| Formula | Symmetry | Case | Theory | Remark | Result | measured |
|---|---|---|---|---|---|---|
| trigonal H6InNaRu | P312, No. 149 | - | DFT (r2SCAN) | - | ε(0) 12.3 | - |
| rhombohedral As3Ga5N2 | R3m, No. 160 | - | SevenNet-0 (machine-learned potential) | without LO-TO splitting | highest Γ-point phonon frequency 490 cm^-1 | - |
| orthorhombic N4NbSc3 | Cmmm, No. 65 | - | DFT (PBEsol) | - | atomic volume 10.8 Å³ per atom | - |
| monoclinic AlAsGa2P2 | Cm, No. 8 | -0.8% uniaxial strain along [100] | DFT (PBEsol) | - | ε(0) 12.6 | - |
| monoclinic H3LiS2 | C2/m, No. 12 | - | SevenNet-0+D3(BJ) (machine-learned potential) | - | heat of formation -0.53 eV per atom | - |
| tetragonal Br2H4MoRb2 | I4/mmm, No. 139 | - | DFT (r2SCAN) | - | heat of formation -0.43 eV per atom | - |
| tetragonal CaGe2PdPt | I-4m2, No. 119 | - | MS-PBEl | - | DOS near EF (about ±0.2 eV) 0.504 states/eV per atom | - |
| orthorhombic O4PSc | Cmmm, No. 65 | - | DFT (PBEsol) | - | atomic volume 9.5 Å³ per atom | O4PSc (I41/amd): volume = 10.50 Å³/atom (diffraction) |
| cubic Mg4RbSr | F-43m, No. 216 | - | DFT (r2SCAN) | without LO-TO splitting | highest Γ-point phonon frequency 202 cm^-1 | - |
| tetragonal TiW2 | I4/mmm, No. 139 | - | DFT (r2SCAN) | - | crystallographic density Dx 14.44 g/cm^3; mean nearest-neighbour distance 2.711 Å; a 3.163 Å; unit-cell edge length c 9.554 Å; closest interatomic contact involving tungsten 2.676 Å | - |
| tetragonal AuGaSe2 | P-4m2, No. 115 | - | DFT (PBEsol) | - | heat of formation -0.26 eV per atom | - |
| Hg2Cd3S5 | R3m | - | HSEsol | - | atomic volume 24.8 Å³ per atom | - |
| tetragonal Pd2Ta3Zn | P4mm, No. 99 | - | MACE-MPA-0 (machine-learned potential) | - | atomic volume 16.3 Å³ per atom | - |
| tetragonal Al2GaN3 | I4/mmm, No. 139 | -1.6% biaxial strain in the (001) plane | DFT-LDA | - | atomic volume 8.4 Å³ per atom | - |
| trigonal Br6CsInZn | P312, No. 149 | - | DFT (r2SCAN) | - | heat of formation -1.36 eV per atom | - |
| rhombohedral ILaLiN | R3m, No. 160 | - | DFT (PBEsol) | - | atomic volume 23.0 Å³ per atom | - |
| orthorhombic Ga2O5Pb2 | Ima2, No. 46 | - | WC | - | electron effective mass 0.29 mₑ | - |
| Cs2Sn2O3 | R-3m | - | DFT-LDA | - | Debye temperature ΘD from the average sound velocity 223.6 K | - |
| cubic Cl6Cs2LiTl | Fm-3m, No. 225 | - | DFT (PBEsol) | - | lowest zone-centre optic mode frequency (negative when imaginary) 40.70 cm^-1 | - |
| LuSbO4 | Cmmm | on the lattice of ScSbO4 | mBJ | - | calculated direct band gap 3.116 eV | - |
| monoclinic BaCaNi | P21/m, No. 11 | +2% uniaxial strain along [100] | SevenNet-0 (machine-learned potential) | doubtful: it relaxed to a cell whose proportions differ from the given one's by over 8% | atomic volume 34.6 Å³ per atom | - |
| hexagonal NbS2Te2W | P-6m2, No. 187 | on the lattice of TiWS2Te2 | r2SCAN+rVV10 | without LO-TO splitting | highest Γ-point phonon frequency 374 cm^-1 | - |
| NbCdI4 | C2/m | - | rVV10 | - | bulk elastic modulus 21 GPa | - |
| SrBi2O6 | P-31m | +3% biaxial strain in the (10-10) plane | SCAN+rVV10 | - | strain energy per atom 9.873 meV per atom; mean in-plane stress σ∥ (positive = tensile) 3.546 GPa | - |
| hexagonal CdCl3Fr | P63/mmc, No. 194 | - | DFT (PBEsol) | - | bulk elastic modulus 14 GPa | - |
| tetragonal Ga2MnO4 | I-4, No. 82 | - | DFT (r2SCAN) | doubtful: two programs disagree under PBEsol | maximum atom-resolved spin moment 4.244 μ_B | Ga2MnO4 (cubic, Fd-3m): ordered moment = 3.6 μB (for Mn, 4.2 K) |
| tetragonal ordered BaSe0.5Te0.5 | P4/mmm, No. 123 | - | DFT (PBEsol) | without LO-TO splitting | highest Γ-point phonon frequency 123 cm^-1 | - |
| tetragonal AuGaMg2S4 | I-42m, No. 121 | - | PET-MAD-S 1.6 (machine-learned potential) | - | lowest zone-centre optic mode frequency (negative when imaginary) -46.24 cm^-1 | - |
| cubic In5MgO8 | F-43m, No. 216 | - | r2SCAN-L | - | DOS near EF (about ±0.4 eV) 0.081 states/eV per atom | - |
| Bi2O2Se | I4/mmm | +1% uniaxial strain along [001] | DFT (PBEsol) | doubtful | phonon thermal conductivity perpendicular to the c-axis at 300 K 3.236 W/(m K) | unstrained Bi2O2Se (I4/mmm): thermal conductivity = 1.74 W/(m K) (single crystal, in the basal plane, 300 K, frequency-domain thermoreflectance) |
| hexagonal Al2CuPt | P-6m2, No. 187 | - | hybrid DFT (HSE06) | - | bulk elastic modulus 136 GPa | - |
| rhombohedral ordered SnS0.25Se0.75 | R-3m, No. 166 | -2.4% uniaxial strain along [1-100] | hybrid DFT (HSE06) | - | strain energy per atom 3.013 meV per atom; uniaxial stress σ (positive in tension) -1.502 GPa | - |